First-principles data

GGA-PBEsol run on inverse perovskite InSc3N, (111) plane strained biaxially by -1.2% finished: average volume per atom = 17.0 Å^3/atom; vs measured: unstrained InSc3N (Pm-3m): volume 17.60 Å³/atom (diffraction)